- Ba4Pd4Te3Se in Imm2: DFT-r2SCAN volume per atom 28.5 Å³ per atom
- MgScHf2N in P4/mmm: DFT-r2SCAN bulk resistivity × MFP, c direction 13.91 10⁻¹⁶ Ω m²
- In5PAs2Sb2 in C2/m: PET-MAD-S 1.6 (machine-learned potential) min. optical phonon freq. at Γ (imag. as negative) 33.88 cm^-1
- BaSrCaB2O6 in Cm: r²SCAN+D4 static dielectric constant κ 11.7
- Sr3CaRh4Sn4 in I4mm: MS0 (remark: doubtful: it includes the strain energy of another functional's geometry) ΔHf -0.67 eV atom⁻¹
- Sr6Se3TeS2 in C2/m: DFT-PBEsol directionally averaged hole effective mass (harmonic mean) 0.461 m_0, Hill-averaged shear modulus GH 28.98 GPa, E_Hill 71.64 GPa, ν_VRH 0.236, isotropic aggregate VP 4.346 km/s
- CuGaCl4 in I-4, +2% biaxial strain in (001), no Poisson relaxation: DFT-r2SCAN (remark: without LO-TO splitting) highest optical phonon frequency at Γ 356 cm^-1
- RhSi2 in Fm-3m: RPA@r²SCAN ΔHf -0.40 eV atom⁻¹
- hexagonal WC in P-6m2: DFT-HSE06 N(E) within ~0.2 eV of EF 0.089 states/eV per atom
- sodium zirconium oxide in Cmmm: DFT (LDA) ΔHf -2.86 eV atom⁻¹ [experimental value: Na2ZrO3 (C2/c): formation enthalpy = -1686 kJ/mol (powder, 298.15 K, hydrofluoric-acid solution calorimetry)]
- BeOsGe in I4mm, on the lattice of BeOsSi: DFT-HSE06 calculated band-gap energy 1.01 eV
- Ga2S3 in I41md: DFT-r2SCAN mean electronic dielectric constant ε∞ 4.609, n∞ (orientational average) 2.147, Δn (ne − no) -0.040 [experimental value: Ga2S3 (β, monoclinic, Cc): size of the birefringence = 0.0239 (single crystal); Ga2S3 (γ, F-43m): electronic permittivity = 5.8 (298 K, infrared reflectivity)]
- PdAg5 in Cmmm, +2.4% biaxial strain in the (100) plane: DFT-r2SCAN longest Pd bond length in the first coordination shell 2.916 Å, ε⊥ (normal to the (100) plane) -3.432 %
- KAlPH in P63mc: optPBE-vdW directionally averaged hole effective mass (harmonic mean) 0.514 m_0
- ZnHg2TeSSe in P21: DFT-PBEsol ρ 7.242 g/cm^3, average nearest-neighbour interatomic distance 2.470 Å, a-axis length 7.294 Å, unit-cell edge length b 6.938 Å, lattice constant c 7.338 Å, angle β between the conventional lattice vectors a and c 119.4 deg
- Sr2Li2CoO2S2 in I4/mmm, [001] axis strained by +1.5%, remaining dimensions unchanged: DFT-PBEsol magnetization M 0.21 Bohr magnetons per atom